Simulation summary

Formula; Symmetry; Case; measured; Functional; Remark; Result
rhombohedral AuGaC2O6; R-3, #148; -; -; r2SCAN; -; CBM effective mass 0.82 m₀
ScHfRu2; P4/mmm; -; -; r2SCAN+rVV10; -; "DOS within ~0.2 eV of EF 0.425 states/eV per atom; ⟨vF⟩ 6.449 10⁵ m/s"
tetragonal TlReS4; I41/amd, #141; -; -; SevenNet-0 (machine-learned potential); "doubtful: it relaxed to a cell whose proportions differ from the given one's by over 8%; without LO-TO splitting"; ω_max(Γ) 473 cm-1
rhombohedral ordered Hg0.5Zn0.5S0.5Se0.5; R3m, #160; (0001) plane strained biaxially by +1.5%; -; PET-OMat-S (machine-learned potential); -; mean atomic volume 25.7 A^3/atom
monoclinic SnSSe; C2/m, #12; +1% strain along [010], no Poisson relaxation; -; r2SCAN+rVV10; doubtful: it includes the strain energy of another functional's geometry; strain energy Es 0.851 meV atom⁻¹
orthorhombic ScGaAlN3; Imm2, #44; -; -; PBEsol; -; CBM effective mass 0.49 m₀
trigonal ordered Hg0.5Zn0.5Se; P3m1, #156; lattice fixed to that of HgZnS2; -; HSE03; -; calculated bandgap energy 0.99 eV
monoclinic Bi2O3; -; (010) plane strained biaxially by -1.5%; -; r2SCAN; doubtful; CBM effective mass 0.55 m₀
α-Si3N4; -; (0001) plane strained biaxially by -1%; unstrained Si3N4 (P31c): optical gap = 5.6 eV (powder, diffuse reflectance edge); PBE; -; calculated minimum direct band gap 4.910 eV
monoclinic ordered Mg0.5Zn0.5O; C2/m, #12; at p = 5 GPa; -; r2SCAN+D3(BJ)-ATM; -; mean atomic volume 9.2 A^3/atom
monoclinic V3Mn3Sn2; Pm, #6; at p = 5 GPa; -; LDA; doubtful; magnetic moment per atom 0.47 Bohr magnetons per atom
Sn2SO; -; nanosheet; -; RPBE; -; calculated minimum direct band gap 1.625 eV
Al4AsSb3; I-42m; +2.4% biaxial strain in the (001) plane; -; PBE+D3(BJ); -; hole conductivity effective mass (directional harmonic mean) 0.167 m₀
trigonal Cd3Zn3S4Se2; P3m1, #156; (0001) plane strained biaxially by -2%; -; PBE; -; mean atomic volume 23.6 A^3/atom
NbTi3Al4; P4/mmm; -; -; PET-OMAD-S (machine-learned potential); -; "G_Hill 64.75 GPa; Young's modulus (Voigt–Reuss–Hill average) 163.1 GPa"
ZrPtS4; C2/m; -1.6% uniaxial strain along [001]; -; PET-OMAD-S+D3(BJ) (machine-learned potential); -; mean atomic volume 18.5 A^3/atom